Formula  Space group  Theory  Volume per atom [Å³/atom]  observed
monoclinic Si₄Ge₃Sn  #8  r²SCAN  22.7  -
CsKO  C2/m  PBEsol  31.0  -
tetragonal potassium niobate  -  LDA  12.4  volume = 12.98 Å³/atom (diffraction)
monoclinic In₃Ga₂N₂Sb₃  #5  PBEsol  23.1  -
orthorhombic Ti₄CoNi₃  #38  r²SCAN+rVV10  13.2  -
orthorhombic Ag₃BrI₂  #44  PET-OMAD-S (machine-learned potential)  32.1  -
TaTiNb4Ge4  P4/m  PBEsol  16.2  -
monoclinic Rb₂CaZn₂S₄  #12  HSE06  25.5  -
tetragonal TiV₅Mo₂  #139  r²SCAN  14.2  -
tetragonal Sr₂BiF₂  #139  PET-MAD-S 1.6 (machine-learned potential)  23.6  -
monoclinic PbSn₂ZnSe₄  #10  r²SCAN  25.7  -
tetragonal TaRh  #129  r²SCAN-L  16.3  -
monoclinic Zn₄SSe₃  #8  Stillinger-Weber (force field)  22.1  -
hexagonal In₂TeSe  #186  rev-vdW-DF2  33.2  -
triclinic K₂AuI₃Br₂  #2  PBEsol  37.2  -
monoclinic HgZn₄Se₂S₂Te  #6  Stillinger-Weber (force field)  23.6  -
V7Ir  Im-3m  HISS  12.9  -
KMnTe2  I-4m2  PBEsol  31.4  -
rhombohedral In₄Bi₃SbO₈  #166  PBEsol  16.5  -
rhombohedral NaYTl₂Cl₆  #148  PET-OMat-S (machine-learned potential)  30.8  -
monoclinic Pt₄MgGa₅  #8  PBEsol  16.4  -
monoclinic Hf₂TiC₂  #12  PET-OMat-S (machine-learned potential)  14.1  -
TaSiGe  P3112  HSE06  15.2  -
tetragonal HfTi₂C₂N  #107  PBEsol  10.6  -